Within r²SCAN, PbCd3SeS3 (Cm) is found to have a density of 5.528 g/cm³, a mean distance to the nearest neighbour of 2.584 Å, a lattice constant a of 15.12 Å, a lattice constant b of 4.304 Å, a lattice constant c of 7.007 Å and a β of the conventional cell of 108.5 °.
A neutral silver vacancy in HfPd2Ag (P4/mmm) (32-atom host supercell, chemical potentials taken from the elemental phases) was studied in vdW-DF3-opt2 (remark: doubtful: it includes the strain energy of another functional's geometry), where its formation energy equals 1.18 eV.
Within HSE06, chalcopyrite CdGeAs2 is found to have a theoretical widest gap near the Fermi level of 0.452 eV and a theoretical gap between filled and empty levels of 0.452 eV. Experimentally, it has a band gap of 0.57 eV.
V substituting for Mo in NbMoGe4 (C2/m) (1 in 6) was studied in r²SCAN, where its substitution energy equals 0.06 eV.